Calculated properties

Compound; Space group; System; observed; Method; Remark; Result
GaAl3N4; Pm; iron at the aluminum position; -; r2SCAN, against HSE06's band edges; -; "defect's donor level, below the conduction-band bottom 4.09 eV; defect's acceptor level, above the valence-band top 3.57 eV; defect's deepest level, from the nearer band edge 1.36 eV"
InAsSe3; Cmc21; -; -; r2SCAN+rVV10; -; energy of formation -0.40 eV/atom
YV3O9; C222_1; -; -; r²SCAN; -; energy of formation -2.79 eV/atom
TlTaS3; Pnma; -; band gap = 0.78 eV (chain structure of edge-sharing double octahedra, powder, optical measurement); evGW0; -; calculated band gap 1.22 eV
B8O; Cm; -; -; r2SCAN+rVV10; -; "density 2.57 g/cm³; energy above competing phases 20 meV/atom; cohesive energy 6.49 eV/atom"
LiCoN; Pnma; (100) surface; -; r²SCAN; on (100), next to Li and N; energy of H2's fragments side by side in r2SCAN 0.23 eV
HoTlIn; Cmmm; -; -; r²SCAN; -; energy of formation -0.46 eV/atom
Ta2TeS3; P21/m; -; -; r²SCAN; -; volume 23.0 Å³/atom